Task: estimate the HSE06 hybrid DFT result for Li2YScO4 (space group P21/m).
Answer: calculated band gap 6.06 eV

Task: estimate the r²SCAN+rVV10 result for ThTiI6 (space group #148).
Answer: calculated band gap 0.86 eV

Q: What does r²SCAN+rVV10 give for K3NaW2Tc2O12 (space group I-4m2)?
A: The calculated band gap is 0.00 eV.

Q: What does HSE06 hybrid DFT give for SrMg2P2 (space group #139)?
A: The calculated band gap is 1.23 eV.

Task: estimate the r2SCAN meta-GGA result for Bi3O4Cl (space group #15).
Answer: calculated band gap 3.00 eV
Measurements on it find a band gap of 2.79 eV (powder, indirect).

Q: What does HSE06 hybrid DFT give for MoSi2N4 (space group #194)?
A: The calculated band gap is 2.24 eV.
Experiment gives MoSi2N4 (P-6m2) a band gap of 1.94 eV (film, 2D layer grown by CVD).

Q: What does r²SCANh give for SrZn2N2 (space group #141)?
A: The calculated band gap is 2.55 eV.
In experiments on SrZn2N2 (P-3m1), the band gap is 1.6 eV (powder).

Q: What does HSE06 hybrid DFT give for ZrTi2S6 (space group #12)?
A: The calculated band gap is 1.00 eV.

Q: What does HSE06 hybrid DFT give for Tl2CrCl4 (space group #139)?
A: The calculated band gap is 0.64 eV.

Q: What does r2SCAN meta-GGA give for PrAg4Zn (space group #186) (remark: 4f levels left out)?
A: The calculated band gap is 0.00 eV.

Task: estimate the r2SCAN meta-GGA result for ZnTa2N3 (space group #8).
Answer: calculated band gap 0.00 eV

Task: estimate the GGA-PBE result for OsInGa2 (space group #136).
Answer: calculated band gap 0.00 eV

Q: What does HSE06 hybrid DFT give for SiB2O5 (space group #5)?
A: The calculated band gap is 7.76 eV.

Task: estimate the HSE06 hybrid DFT result for Bi2I3Cl3 (space group #43).
Answer: calculated band gap 3.39 eV

Q: What does r2SCAN meta-GGA give for orthorhombic CsSnBr3 (space group Pnma)?
A: The calculated band gap is 0.98 eV.

Task: estimate the HSE06 hybrid DFT result for AcTeBr (space group #129).
Answer: calculated band gap 1.46 eV

Q: What does G0W0 with spin-orbit coupling give for TlSr(NO2)3 (space group #8)?
A: The calculated band gap is 6.38 eV.

Task: estimate the HSE06 hybrid DFT result for NaLi4F5 (space group C2/m).
Answer: calculated band gap 10.26 eV

Task: estimate the r²SCAN+rVV10 result for Cs7Th6ICl30 (space group #148).
Answer: calculated band gap 3.43 eV

Task: estimate the HSE06 hybrid DFT result for AuO(OH) (space group #31).
Answer: calculated band gap 3.17 eV

Task: estimate the HSE06 hybrid DFT result for LiCdRe3N6 (space group #146).
Answer: calculated band gap 1.04 eV

Task: estimate the DD-r²SCANH with spin-orbit coupling result for BiO2 (space group #15).
Answer: calculated band gap 2.66 eV
Experimentally, BiO2 (C2/c) has a band gap of 2.0 eV (powder).

Q: What does HSE06 hybrid DFT give for Ba3SrNb2O9 (space group #164)?
A: The calculated band gap is 4.45 eV.

Q: What does r²SCAN+U give for YFe(BO3)2 (space group R-3)?
A: The calculated band gap is 2.84 eV.